Simulation summary

1. Li6SrCa2O6 [R-3]: hybrid DFT (HSE06) calculated minimum direct band gap 6.35 eV
2. Cd5Te4I2 [Cm]: DFT (r2SCAN) m_e* 0.18 mₑ
3. K3NbWO7 [P2_1/m]: r2SCAN+rVV10 formation energy per atom -2.5 eV per atom
4. K2ZrO3 [Cmc2_1]: DFT (r2SCAN) atomic volume 18 Å^3/atom [experiment: K2ZrO3 (Pnma): volume = 18.20 Å³/atom (diffraction)]
5. RbGeCl3 [R3m]: DFT (r2SCAN) net magnetic moment μ 0.0 Bohr magnetons per atom
6. Ga4GeS4 [I-4]: DFT (r2SCAN) smallest principal value of the conduction-band effective mass tensor 0.20 mₑ, electron effective mass in the heaviest direction 0.22 mₑ, DOS effective mass of electrons m_de 0.20 mₑ, vertical energy gap from the conduction band edge to the next band up 2.20 eV, smallest splitting between the lowest and next conduction bands near the conduction band minimum 1.97 eV, lowest hole effective mass in any crystal direction 1.34 mₑ
7. Ba2HfWO7 [Ama2]: r2SCAN+rVV10, for one domain at 0 K magnitude of d_33 along [001] 9.3 pC/N
8. Sr2SnB6S12 [Cc]: DFT (r2SCAN) net magnetic moment μ 0.0 Bohr magnetons per atom
9. Si2PF11 [Cm]: r2SCAN+rVV10 calculated energy gap 6.3 eV
10. Li2SrBi2 [I4/mmm]: DFT (r2SCAN) calculated energy gap 0.0 eV
11. Ca3C2H2(CN2) [Cm]: r2SCAN+rVV10 mass density 2.14 g/cm^3, crystal binding energy relative to isolated atoms 5.06 eV per atom
12. Rb3Au3Sb2 [R-3m]: DFT (r2SCAN) m_e* 0.39 mₑ
13. BaLuZn2Ge2 [P-3m1]: DFT (r2SCAN) mass density 7.09 g/cm^3, crystal binding energy relative to isolated atoms 3.44 eV per atom, electronic density of states at the Fermi level N(E_F) 0.559 per eV per atom
14. ErPO4 [I4_1/amd]: DFT-PBEsol mean linear thermal expansion coefficient at 300 K (full QHA, PBEsol) 4.6 ×10⁻⁶ K⁻¹, range of the linear thermal expansion coefficient α over the three axes at 300 K calculated with PBEsol 2.3 ×10⁻⁶ K⁻¹ [experiment: linear thermal expansion coefficient = 6 10⁻⁶/K (zircon, 293 to 1273 K, dilatometer)]
15. ErMgGa3 [I-4m2]: DFT (r2SCAN) atomic volume 19 Å^3/atom
16. Fe3ZnC [R-3m]: DFT (r2SCAN) net magnetic moment μ 0.0 Bohr magnetons per atom
17. Cs2SeI6 [Fm-3m]: hybrid DFT (HSE06) calculated energy gap 1.4 eV
18. Na3H3Se2S [P3m1]: DFT (r2SCAN) orientation-averaged dn/dp 23.54 10⁻³ per GPa, maximum acousto-optic figure of merit M_2 for longitudinal waves 18.72 10⁻¹⁵ s³/kg, highest value of the Brillouin figure n⁷p²/(ρv) 437.4 10⁻⁹ m² s/kg
19. USb2O6 [P-3m1]: r2SCAN+rVV10 atomic volume 13 Å^3/atom [experiment: USb2O6 (C2/m): volume = 14.96 Å³/atom (diffraction)]
20. YBi(PO4)2 [I-4m2]: DFT (r2SCAN) net magnetic moment μ 0.0 Bohr magnetons per atom
21. CaHI [P4/nmm]: hybrid DFT (HSE06) calculated minimum direct band gap 4.48 eV
22. NaSrAu2 [Fm-3m], wavelength: 633, thickness: 10: DFT-PBEsol a* (redness/greenness) -8, CIE b* -15, C*_ab 17, solar absorptivity of a planar surface 45 %, T_vis (daylight, 10 nm thick film) 31 %, width of the hyperbolic energy window 0.00 eV
23. KTaTe2 [P6_3/mmc], temperature: 600, bands: hse06, doping: 20: Boltzmann transport in two models of scattering (r2SCAN's bands fitted to HSE06's, with spin-orbit coupling) two-signed thermopower at 600 K 213 μV K⁻¹
24. Li2SiAs2 [Fdd2]: DFT (r2SCAN) net magnetic moment μ 0.0 Bohr magnetons per atom
25. Si(OH)2F2 [P2_1/c], gap: G0W0: the Bethe-Salpeter equation (on r2SCAN's bands, from G0W0's gap) calculated first bright exciton energy (based on the G0W0 gap) 9.74 eV
26. ilmenite-type NaNbO3 [R-3]: evGW0 calculated energy gap 6.7 eV [experiment: NaNbO3 (Pbcm): band gap = 3.48 eV]
27. Ba3TiO5 [Amm2]: hybrid DFT (HSE06) calculated energy gap 3.4 eV
28. LiNiF6 [R-3]: r2SCAN+U net magnetic moment μ 0.1 Bohr magnetons per atom
29. LaPd3 [I4/mmm]: r2SCAN+rVV10 mass density 10.27 g/cm^3, E_compound − E_competing phases 120 meV per atom, crystal binding energy relative to isolated atoms 5.09 eV per atom, electronic density of states at the Fermi level N(E_F) 0.67 per eV per atom
30. KLi2As [Pmmn]: hybrid DFT (HSE06) net magnetic moment μ 0.0 Bohr magnetons per atom
31. SbOF3 [P-1]: r2SCAN+rVV10 with independent particles and HSE06's gap, at long wavelengths zero-frequency birefringence at the independent-particle level 0.095, n(0) (IPA) 1.62
32. NaPa2TaO8 [I-42m]: r2SCAN+rVV10 atomic volume 12 Å^3/atom